Calculated properties

[HSEsol] NaICl2 [P63/mmc], (11-20) surface, 10.9 Å film: calculated smallest direct gap = 2.713 eV
[HSE12s] CaLaAgTe3(110) surface [P21/m, No. 11], 7.7 Å thick layer: calculated smallest direct gap = 1.651 eV
[TASK] CaMgSi2P4(100) surface [I-4, No. 82], 9.5 Å thick layer: calculated smallest direct gap = 1.206 eV
[HSE06] MgCdS2, (010) film, about 13 Å thick: calculated smallest direct gap = 2.277 eV
[HISS] ordered GaP0.5Sb0.5(110) surface [I-42d, No. 122], 4.1 Å thick layer: calculated smallest direct gap = 2.538 eV
[PBEsol] AuCuGa2O4(11-20) surface [P-6m2, No. 187], 6.0 Å thick layer: calculated smallest direct gap = 0.309 eV
[HISS+SOC] beta-arsenic(III) telluride: calculated smallest direct gap = 0.412 eV, hole mass (harmonic mean over directions) = 0.098 m_e; vs experiment: As2Te3 (monoclinic, C2/m): band gap = 1.0 eV (0 K); As2Te3 (monoclinic, P21/c): hole mass = 0.5 m_e (density-of-states)
[rev-vdW-DF2] Mo4Se7S [R3m], sheet, 2 layers: calculated smallest direct gap = 1.423 eV
[HSE06] tin(IV) sulfide(110) surface [I-42d, No. 122], 6.1 Å thick layer: calculated smallest direct gap = 2.144 eV; vs experiment: bulk SnS2 (CdI2 type, P-3m1): smallest direct gap = 2.88 eV (single crystal, forbidden direct transitions, optical absorption)
[r2SCAN] tin(II) selenide(100) surface [I4/m, No. 87], 11.4 Å thick layer: calculated smallest direct gap = 1.692 eV; vs experiment: bulk SnSe (orthorhombic (GeS-type, Pnma)): smallest direct gap = 1.07 eV (single crystal, 20 K, photoreflectance)
[HSEsol] B5N4P(100) surface [I-4, No. 82], 12.1 Å thick layer: calculated smallest direct gap = 1.606 eV
[r²SCAN+D3(BJ)-ATM] ordered SnMoS2.5Se1.5 [Cm, No. 8], 2D form, number of layers: 1: calculated smallest direct gap = 0.483 eV
[HSE06] BeHgS2(110) surface [I-42d, No. 122], 7.7 Å thick layer: calculated smallest direct gap = 3.150 eV
[HSE06] InNbO3 [R-3]: calculated smallest direct gap = 1.669 eV
[r²SCAN+SOC] ordered In0.5Ga0.5P [Cm, No. 8]: calculated smallest direct gap = 1.446 eV; vs experiment: In0.5Ga0.5P (alloy, F-43m): band gap = 1.9 eV (295 K)
[HSE03+SOC] CaMgGe(100) surface [Pnma, No. 62], 18.5 Å thick layer: calculated smallest direct gap = 0.450 eV
[r²SCAN+D3(BJ)-ATM] ordered Cd0.8Hg0.2Te(100) surface [I-4m2, No. 119], 4.6 Å thick layer: calculated smallest direct gap = 1.903 eV; vs experiment: bulk Cd0.8Hg0.2Te (alloy, F-43m): band gap = 1.05 eV (300 K, optical transmission)
[HSE06] silver(I) nitrate(001) surface [P21212, No. 18], 15.3 Å thick layer: calculated smallest direct gap = 4.050 eV
[GW (G₀W₀@r²SCAN)] sodium zirconium chloride [R-3, No. 148], 2D form, number of layers: 1: calculated smallest direct gap = 7.701 eV
[HSEsol] MgHgZnS3(010) surface [Imm2, No. 44], 6.0 Å thick layer: calculated smallest direct gap = 2.560 eV
[HSE06] FrLiHgSe2(100) surface [I-4m2, No. 119], 4.4 Å thick layer: calculated smallest direct gap = 2.521 eV
[HSE06] Al2BiSbO8(010) surface [Cmmm, No. 65], 9.8 Å thick layer: calculated smallest direct gap = 2.323 eV
[HSE06] platinum(IV) sulfide [Pbca, No. 61], 2D form, number of layers: 1: calculated smallest direct gap = 3.044 eV
[rVV10] GaAlS3 [Cmc21], sheet, 1 layer: calculated smallest direct gap = 2.868 eV
[HISS] HfGeO4 [P-421m]: calculated smallest direct gap = 5.457 eV
[r2SCAN] SrHN(001) surface [Cmcm, No. 63], 8.1 Å thick layer: calculated smallest direct gap = 1.710 eV
[HSE12s] Rb2HOCl(010) surface [P21/m, No. 11], 6.6 Å thick layer: calculated smallest direct gap = 4.416 eV
[HISS+SOC] ordered AgTe0.5S1.5(010) surface [Cc, No. 9], 5.7 Å thick layer: calculated smallest direct gap = 3.001 eV
[vdW-DF-C09] Mg2TaN3(110) surface [C2/c, No. 15], 5.0 Å thick layer: calculated smallest direct gap = 1.945 eV
[vdW-DF3-opt2] RbCaSb [P4/nmm, No. 129]: calculated smallest direct gap = 1.580 eV
[r²SCAN+rVV10] MgY2GeO6(11-20) surface [R-3, No. 148], 8.1 Å thick layer: calculated smallest direct gap = 3.931 eV
[HSE06] Fr2ThI6 [P-3m1], (10-10) surface, 7.3 Å film: calculated smallest direct gap = 4.196 eV